{"formula": "cubic Sc2AgHg", "sg": "No. 225", "xc": "r²SCAN+rVV10", "volume [Å³ per atom]": 20.4}
{"formula": "FeSi-type PdGa", "xc": "revTPSS", "volume [Å³ per atom]": 14.5, "experimental value": "volume 14.68 Å³/atom (295 K, diffraction)"}
{"formula": "rhombohedral Cs2HfTe3O12", "sg": "No. 166", "xc": "r²SCAN", "volume [Å³ per atom]": 15.3}
{"formula": "cubic Zr3Cd2O", "sg": "No. 213", "xc": "r²SCAN+rVV10", "volume [Å³ per atom]": 17.7}
{"formula": "tetragonal Mg5Au4Bi", "sg": "No. 123", "xc": "r²SCAN", "volume [Å³ per atom]": 19.3}
{"formula": "orthorhombic Na3Cd4", "sg": "No. 71", "xc": "r²SCAN+rVV10", "volume [Å³ per atom]": 23.6}
{"formula": "cubic NiIrP", "sg": "No. 216", "xc": "r²SCAN", "volume [Å³ per atom]": 13.1}
{"formula": "hexagonal MgAg6Sn", "sg": "No. 187", "xc": "r²SCAN+rVV10", "volume [Å³ per atom]": 17.9}